Task: estimate the LDA result for SrNiCu₂ [No. 160] (remark: without LO-TO splitting).
Answer: highest Γ-point phonon frequency 280 cm⁻¹

Task: estimate the rVV10 result for rhombohedral graphite (C) [No. 166] (+2% [11-20] uniaxial strain, lateral dimensions fixed) (remark: without LO-TO splitting).
Answer: highest Γ-point phonon frequency 1499 cm⁻¹
Measurements on unstrained C (diamond, Fd-3m) find a highest zone-centre phonon of 1332.3 cm⁻¹ (Raman).

Task: estimate the HSE result for Cd₂Si₂BiAs₃ [No. 5].
Answer: computed lowest direct bandgap 0.634 eV and hole eff. mass (directional harmonic avg.) 0.098 m_e

Q: What does HSE12s give for SnCuGe [No. 216]?
A: The computed band gap is 0.00 eV.

Q: What does r²SCAN give for Sr₄Sb₂O [No. 107]?
A: The atomic volume is 30.7 Å³/atom.

Task: estimate the r²SCAN result for MgTe [F-43m] (-0.8% biaxial strain in the (001) plane).
Answer: atomic volume 33.5 Å³/atom
In the lab, unstrained MgTe (P63mc) shows a volume of 32.42 Å³/atom (diffraction).

Q: What does GGA-PBEsol give for SrCaCdAsP [No. 36]?
A: The hole eff. mass (directional harmonic avg.) is 0.327 m_e, the G_VRH is 33.44 GPa, the isotropic Young's modulus in the Voigt–Reuss–Hill (VRH) scheme is 81.92 GPa, the maximum phonon frequency at Γ (simulation cell) is 273.6 cm⁻¹, the Voigt-Reuss-Hill Poisson ratio ν_VRH is 0.225 and the isotropic aggregate V_P is 4.513 km/s.

Q: What does HSE give for TaNbWMo [No. 139]?
A: The lowest optical-branch frequency at the BZ center (negative for an imaginary mode) is 112.2 cm⁻¹.

Q: What does GFN1-xTB (tight binding) give for TiIr₇ [No. 225] (ε_biax = +2% in the (001) plane)?
A: The energy difference ΔE with respect to the unstrained lattice is 12.79 meV/atom and the mean in-plane normal stress in the tension-positive convention is 6.546 GPa.

Q: What does PET-OMAD-S (machine-learned potential) give for ZrO₂ [No. 29] (shear strain of +3.6% between the [001] and [010] directions)?
A: The energy difference ΔE with respect to the unstrained lattice is 3.621 meV/atom and the shear component of the stress tensor is 2.828 GPa.

Q: What does GGA-PBEsol give for Ta₂NbTi₃C₃ [No. 156]?
A: The atomic volume is 13.2 Å³/atom.

Task: estimate the GGA-PBEsol result for Ba₂AgP [No. 166].
Answer: lowest optical-branch frequency at the BZ center (negative for an imaginary mode) 57.54 cm⁻¹

Task: estimate the r2SCAN+rVV10 result for Sc₂ZnSi₂ [No. 127].
Answer: DOS within ~0.2 eV of E_F 0.256 states/eV per atom

Q: What does PET-OMAD-S (machine-learned potential) give for Au₃Hg₂ [No. 139] (remark: without LO-TO splitting)?
A: The highest Γ-point phonon frequency is 127 cm⁻¹.

Task: estimate the GGA-PBEsol result for AgCNS [No. 15] (shear strain of +1.5% between the [010] and [100] directions).
Answer: lowest optical-branch frequency at the BZ center (negative for an imaginary mode) 29.02 cm⁻¹, relative permittivity ε_r (electronic contribution, averaged over directions) 5.065 and direction-averaged n(0) 2.251

Task: estimate the PET-OMAD-S (machine-learned potential) result for LaAgMgCd₄ [No. 123] (remark: without LO-TO splitting).
Answer: highest Γ-point phonon frequency 183 cm⁻¹

Task: estimate the MACE-MPA-0 (machine-learned potential) result for MAX-phase Mo₂GaC (ε_biax = +2% in the (0001) plane) (remark: without LO-TO splitting).
Answer: highest Γ-point phonon frequency 354 cm⁻¹

Q: What does r²SCAN give for SrBi₂HfO₆ [No. 146] (P = 3 GPa) (remark: without LO-TO splitting)?
A: The highest Γ-point phonon frequency is 643 cm⁻¹.

Q: What does GGA-PBEsol give for K₂ScInCl₆ [No. 148]?
A: The ε(0) is 11.4.

Task: estimate the AM05 result for Al₃BN₃Sb [No. 156].
Answer: atomic volume 12.6 Å³/atom

Task: estimate the GGA-PBEsol result for W₂SiGe₃ [No. 5].
Answer: bulk elastic modulus 199 GPa

Task: estimate the GGA-PBEsol result for Ca₆S₅Se [No. 12].
Answer: atomic volume 22.8 Å³/atom

Q: What does PET-OMat-S (machine-learned potential) give for CsKBrI [No. 160] (under uniaxial strain of +2% in the [0001] direction)?
A: The atomic volume is 48.6 Å³/atom.

Task: estimate the RS-DDH result for ZnCd2Se3 [P3m1] (-1% uniaxial strain along [0001]).
Answer: computed lowest direct bandgap 1.683 eV
As measured, unstrained ZnCd2Se3 (alloy, P63mc) has a band gap of 1.99 eV (295 K, photoluminescence).

Task: estimate the r²SCAN result for Mg2PbSiP4 [I-4].
Answer: electron effective mass 0.36 m_e

Task: estimate the r²SCAN result for Pd₃TeSe₅ [No. 146].
Answer: formation energy -0.31 eV atom⁻¹

Task: estimate the r²SCAN result for Mg₂TiGeO₆ [No. 146].
Answer: electron effective mass 1.58 m_e

Q: What does r²SCAN give for AlRhF₆ [No. 148]?
A: The lowest optical-branch frequency at the BZ center (negative for an imaginary mode) is 170.8 cm⁻¹, the relative permittivity ε_r (electronic contribution, averaged over directions) is 2.688, the direction-averaged n(0) is 1.639 and the birefringence (n_e − n_o) is 0.036.

Q: What does HSE give for Rb2LiTlI4 [P2/m] (remark: without LO-TO splitting)?
A: The highest Γ-point phonon frequency is 146 cm⁻¹.

Q: What does r2SCAN+rVV10 give for NbF₄ [No. 139] (under uniaxial strain of +2% in the [100] direction)?
A: The DOS within ~0.2 eV of E_F is 0.386 states/eV per atom, the energy difference ΔE with respect to the unstrained lattice is 4.509 meV/atom and the applied uniaxial stress (σ > 0 for tension) is 5.576 GPa.

Q: What does GGA-PBEsol give for Nb₆IrPt [No. 200]?
A: The DOS within ~0.4 eV of E_F is 0.895 states/eV per atom, the G_VRH is 99.11 GPa, the isotropic Young's modulus in the Voigt–Reuss–Hill (VRH) scheme is 260.3 GPa, the maximum phonon frequency at Γ (simulation cell) is 281.7 cm⁻¹, the energy of mixing ΔE_mix (reference states: Nb₃Pt and Nb₃Ir, both in space group Pm-3n) is -3.464 meV/atom and the Voigt-Reuss-Hill Poisson ratio ν_VRH is 0.313.

Q: What does GGA-PBEsol give for SrCoCu₂O₄ [No. 123]?
A: The lattice parameter a is 5.455 angstrom, the c-axis lattice parameter is 3.482 angstrom, the density is 5.413 g cm⁻³ and the ⟨d_NN⟩ is 1.971 angstrom.